{"formula": "NiTiO3", "sg": "P1, No. 1", "xc": "HSE", "calculated lowest direct bandgap [eV]": 3.64}
{"formula": "Ba3OSeS", "sg": "P21/m, No. 11", "xc": "HSE", "calculated lowest direct bandgap [eV]": 2.65, "calculated band gap with SOC [eV]": 2.59}
{"formula": "Li8P2Se", "sg": "Immm, No. 71", "xc": "HSE", "calculated lowest direct bandgap [eV]": 2.18, "calculated band gap with SOC [eV]": 2.18}
{"formula": "Tl2Fe(SO4)2·6H2O", "sg": "P21/c, No. 14", "xc": "HSE", "calculated lowest direct bandgap [eV]": 3.88, "calculated band gap with SOC [eV]": 3.58}
{"formula": "Ce2SeF4", "sg": "R-3m, No. 166", "xc": "HSE", "calculated lowest direct bandgap [eV]": 3.93}
{"formula": "TlPb2Br5", "sg": "I4/mcm", "xc": "HSE", "calculated lowest direct bandgap [eV]": 3.77, "calculated band gap with SOC [eV]": 3.12, "calculated min. direct gap (incl. SOC) [eV]": 3.26}
{"formula": "ZnInAlTeSe3", "sg": "P1", "xc": "r2SCAN+rVV10", "calculated lowest direct bandgap [eV]": 1.74, "calculated band gap with SOC [eV]": 1.65}
{"formula": "CuC4NH3I", "sg": "P-1, No. 2", "xc": "HSE", "calculated lowest direct bandgap [eV]": 1.93, "calculated band gap with SOC [eV]": 1.79, "calculated min. direct gap (incl. SOC) [eV]": 1.83, "experimental value": "band gap = 2.28 eV (powder, diffuse reflectance), optical gap = 2.28 eV (powder, diffuse reflectance)"}
{"formula": "Co2Br3Cl", "sg": "Pmm2, No. 25", "xc": "r2SCAN+U+rVV10", "calculated lowest direct bandgap [eV]": 2.82}
{"formula": "SrLaCu2AmO6", "sg": "I4mm, No. 107", "xc": "HSE", "calculated lowest direct bandgap [eV]": 2.45}
{"formula": "FeHf(SO4)3", "sg": "Cc, No. 9", "xc": "HSE", "calculated lowest direct bandgap [eV]": 3.86, "calculated band gap with SOC [eV]": 3.80}
{"formula": "Rb3KAg2H6", "sg": "P-3m1", "xc": "HSE", "calculated lowest direct bandgap [eV]": 3.21, "calculated band gap with SOC [eV]": 3.18}
{"formula": "Li4CrRhO6", "sg": "P1, No. 1", "xc": "HSE", "calculated lowest direct bandgap [eV]": 1.86}
{"formula": "Ba3AsP2", "sg": "P-62m", "xc": "HSE", "calculated lowest direct bandgap [eV]": 1.28, "calculated band gap with SOC [eV]": 1.23}
{"formula": "LiSm2MnS5", "sg": "Cmc21, No. 36", "xc": "HSE", "remark": "4f levels left out", "calculated lowest direct bandgap [eV]": 1.04}
{"formula": "RbCr3S5", "sg": "C2/m", "xc": "HSE", "calculated lowest direct bandgap [eV]": 2.39}